{"formula": "rhombohedral Ag3Se4Cl", "sg": "No. 160", "xc": "r²SCAN", "bulk modulus B [GPa]": 38}
{"formula": "Ga4SnSb2Se", "sg": "I-42m", "xc": "r2SCAN+rVV10", "bulk modulus B [GPa]": 53}
{"formula": "tetragonal K3Zn2F7", "sg": "No. 139", "xc": "r²SCAN", "bulk modulus B [GPa]": 63}
{"formula": "AcAl3", "sg": "P63/mmc", "xc": "r²SCAN", "bulk modulus B [GPa]": 62}
{"formula": "La2CoSb4", "sg": "P-4m2", "xc": "r²SCAN", "bulk modulus B [GPa]": 63}
{"formula": "tetragonal TaPd9Sn2", "sg": "No. 123", "xc": "r²SCAN", "bulk modulus B [GPa]": 177}
{"formula": "orthorhombic Li2Pd3Au7", "sg": "No. 69", "xc": "r2SCAN+rVV10", "bulk modulus B [GPa]": 142}
{"formula": "TiP2O7", "sg": "P21", "experimental value": "TiP2O7 (Pa-3): bulk modulus 42 GPa (high-pressure synchrotron X-ray powder diffraction)", "xc": "r2SCAN+U", "bulk modulus B [GPa]": 70}